DFT results

When Be2Zn3Se5 [R3m] is calculated with MN12-SX, the theoretical E_gap is 3.0 eV.
Measurements on BaMn2Ge2 (I4/mmm) find a = 4.47, c = 10.99 Å. We ran DFT-PBEsol on BaMn2Ge2 [I4/mmm] (FM) and found that its a is 4.036 angstrom, its cell parameter along the c axis is 12.45 angstrom, its mass density is 6.428 g/cm3 and its mean distance to the closest neighbouring atom is 2.595 angstrom.
We ran DFT (r2SCAN) on Cu2AgSb [P4/mmm] and found that its formation energy from the elements is 0.2 eV per atom.
When LuBiO3 [R3c] is calculated with hybrid DFT (HSE06), the C44 is 30.09 GPa, the Poisson's ratio νH in the Hill approximation is 0.142, the polycrystalline longitudinal sound velocity is 3.064 km/s, the transverse sound velocity vt of the polycrystalline aggregate is 1.980 km/s and the Debye characteristic temperature from elastic data is 258.1 K.
We ran DFT-PBEsol on LiY2RuO6 [C2/m] and found that its total magnetic moment per atom is 0.3 Bohr magnetons per atom.
When WMo2SnSe8 [P3m1] is calculated with r2SCAN+D3(BJ), the bulk modulus K is 44 GPa.
We ran MACE-MPA-0 (machine-learned potential) on Cu4NiCd [P4/mmm] (remark: doubtful: it relaxed to a cell whose proportions differ from the given one's by over 8%) and found that its bulk modulus K is 116 GPa.
We ran DFT (r2SCAN) on Sr2HfSnSe6 [P4mm] and found that its density of states N(E) averaged over approximately EF ± 0.2 eV is 0.382 states/eV per atom.
When BiSb3S2Se2Te2 [Pm] (-2.4% axial strain in the [100] direction) is calculated with PBEsol+D3(BJ), the theoretical direct band gap is 0.284 eV.
We ran PET-OMat-S (machine-learned potential) on IrRhPt4Al8 [P2/m] and found that its G_Hill is 85.63 GPa, its Young's modulus (Voigt–Reuss–Hill average) is 218.6 GPa, its Poisson's ratio νH in the Hill approximation is 0.276, its polycrystalline longitudinal sound velocity is 5.286 km/s, its transverse sound velocity vt of the polycrystalline aggregate is 2.938 km/s and its Debye characteristic temperature from elastic data is 391.2 K.
We ran rVV10 on Ge2H12B2N2 [P2_1/c] (under an applied pressure of 2 GPa) and found that its CBM effective mass is 0.60 m₀.
When Cd6S5Te [R3] (under an applied pressure of 3 GPa) is calculated with DFT (r2SCAN), the theoretical E_gap is 1.5 eV.
When SiSSe [P2] (same cell size and shape as GeSSe) is calculated with HSE06+D3(BJ), the theoretical direct band gap is 1.625 eV.
When K2Li2HfS4 [C2/m] (same cell size and shape as K2Li2HfSe4) is calculated with PET-OMAD-S+D3(BJ) (machine-learned potential), the G_Hill is 17.61 GPa, the Young's modulus (Voigt–Reuss–Hill average) is 41.73 GPa, the Poisson's ratio νH in the Hill approximation is 0.185, the polycrystalline longitudinal sound velocity is 3.699 km/s, the transverse sound velocity vt of the polycrystalline aggregate is 2.300 km/s and the Debye characteristic temperature from elastic data is 268.9 K.
When AgYS2O8 [C2/m] is calculated with HSE06+BSE, the electron–hole binding energy of the lowest direct excitonic state is 2.461 eV, the optical reflectivity at a wavelength of 589 nm is 6.603 % and the refractive index at 589 nm is 1.692.
When VTaO4 [P2/c] is calculated with DFT-PBEsol, the atomic volume is 11 Å³/atom.
When Sc8SnPb3N2 [Amm2] is calculated with PET-OMat-S (machine-learned potential), the G_Hill is 44.95 GPa, the Young's modulus (Voigt–Reuss–Hill average) is 112.8 GPa, the Poisson's ratio νH in the Hill approximation is 0.254, the polycrystalline longitudinal sound velocity is 4.644 km/s, the transverse sound velocity vt of the polycrystalline aggregate is 2.665 km/s and the Debye characteristic temperature from elastic data is 318.8 K.
We ran PET-OMat-S (machine-learned potential) on Cd5ZnS2Te4 [Cm] and found that its atomic volume is 31 Å³/atom.
When KAgO2 [Pmmm] ((001) biaxial strain, ε∥ = -3%, ε⊥ = 0) is calculated with AM05, the direction-averaged hole mass mh (harmonic mean) is 1.604 m₀, the ΔE vs. the undeformed cell is 12.70 meV per atom and the average in-plane stress (tensile positive) is -4.448 GPa.
We ran WC on Co3Cu [P-6m2] (+1.6% biaxial strain in the (0001) plane) and found that its density of states N(E) averaged over approximately EF ± 0.2 eV is 0.989 states/eV per atom, its average vF is 2.732 10⁵ m/s, its degree of spin polarisation around EF is -63.73 % and its maximum site-projected spin moment is 1.626 Bohr magnetons.
We ran DFT-PBEsol on IrRu5 [Cmmm] (-3% (001) biaxial strain) and found that its atomic volume is 13 Å³/atom.
We ran DFT-PBEsol on Ni5BiIn9 [P31m] and found that its lowest q = 0 optical phonon frequency ν_opt (minus sign if imaginary) is 33.74 cm⁻¹.
When Ca4Ir2NiPtN4 [Fmmm] is calculated with PET-OMat-S (machine-learned potential) (remark: without LO-TO splitting), the highest optical phonon frequency at Γ is 929 cm⁻¹.
We ran DFT-PBEsol on CuPAsN [I212121] and found that its density of states N(E) averaged over approximately EF ± 0.2 eV is 0.054 states/eV per atom.